DFT results

formula, symmetry, case, method, remark, computed direct band gap [eV], measured
CsNbF6, R-3, -, HSE06@PBE, -, 8.319, -
diamond cubic Si, Fd-3m, "(001) surface, 20.5 Å film, hydrogen-capped", HSE06@PBE, -, 1.460, "bulk Si (Fd-3m): smallest direct gap = 3.4 eV (298 K, at Γ)"
magnesium zinc oxide (MgZnO₂), P4/mmm, "(110) surface plane, slab thickness = 4.2 Å", HSE03, -, 3.898, "MgZnO2 (alloy, P63mc): band gap = 4.5 eV (film)"
wurtzite gallium arsenide(11-20) surface, -, slab thickness = 12.0 Å, PBE+D3, -, 1.177, "bulk GaAs (zincblende, F-43m): band gap = 1.43 eV"
antimony trisulfide, C2/m, -, r2SCAN+rVV10, -, 1.105, "Sb2S3 (Pnma): smallest direct gap = 1.72 eV (single crystal, optical absorption)"
AlBN₂(11-20) surface, P3m1, slab thickness = 8.6 Å, PBE0@PBE, -, 4.633, -
ZrTiO4, Pmn21, "(100) surface, 7.8 Å film", HSE06, -, 5.543, "bulk ZrTiO4 (alloy, Pbcn): band gap = 3.65 eV (diffuse reflectance at room temperature)"
KCaCO₃F(11-20) surface, P-6m2, slab thickness = 12.9 Å, HSE06@PBE, -, 5.636, -
orthorhombic silver selenide(100) surface, -, slab thickness = 9.0 Å, HSE03, -, 1.897, bulk Ag2Se (P212121): band gap = 0.07 eV (approximate)
gallium aluminum phosphide (Ga₂AlP₃), P3m1, -, PBE+D3, -, 2.032, -
wurtzite zinc telluride(10-10) surface, -, slab thickness = 11.1 Å, PBE, -, 1.748, "ZnTe (P63mc): band gap = 2.3 eV (nanostructure, micro-photoluminescence of single nanowires at room temperature)"
platinum palladium selenide (PtPdSe₄), P2₁/c, -, HSE06@PBE, -, 1.317, -
In₂TeSe, Cm, "2D sheet, thickness of 2 layers", HSE06@PBE, -, 1.552, -
tungsten molybdenum oxide (WMoO₆), Amm2, "2D sheet, 1L", LDA, doubtful: the gap is so narrow that the bands may be crossed or inverted, 0.884, -
lithium gallium aluminum oxide (Li₂GaAlO₄), C2/m, -, HSE06@PBE, -, 6.885, -
hexagonal diamond (carbon), -, "(10-11) surface plane, 8.7 Å film with H-terminated surfaces", PBEsol+D3, doubtful, 3.422, "bulk C (diamond, Fd-3m): smallest direct gap = 7.4 eV (298 K)"
Sc4AlGaN6, C2/m, "(010) surface, 9.2 Å film", r2SCAN0, -, 2.936, -
α-molybdenum trioxide, Pnma, "2D sheet, 1L", PBE0@PBE, -, 4.997, "MoO3 (orthorhombic alpha-MoO3, Pnma): smallest direct gap = 3.2 eV (nanostructure, diffuse reflectance spectroscopy)"
lithium thiogallate, P3m1, -, PBE0@PBE, -, 2.414, LiGaS2 (Pna21): band gap = 4.15 eV
yttrium tantalate(100) surface, I-4m2, slab thickness = 6.0 Å, HSE06@PBE, -, 3.735, "bulk YTaO4 (C2/c): optical gap = 5.0 eV (single crystal, absorption edge from Tauc plots of polarized transmittance)"
HfNbNO₃, P2₁, -, PBE0@PBE, -, 4.914, -
Ga₃P₃H₂, R3m, -, PBE+D3(BJ), -, 1.463, -
GaAl₄As₃Sb₂(11-20) surface, R3m, slab thickness = 4.2 Å, HSE06, -, 2.497, -
cubic SbNa₃, Fm-3m, -, HSE06@PBE, -, 1.105, "SbNa3 (hexagonal, Na3As type, P63/mmc): band gap = 1.1 eV (n-type)"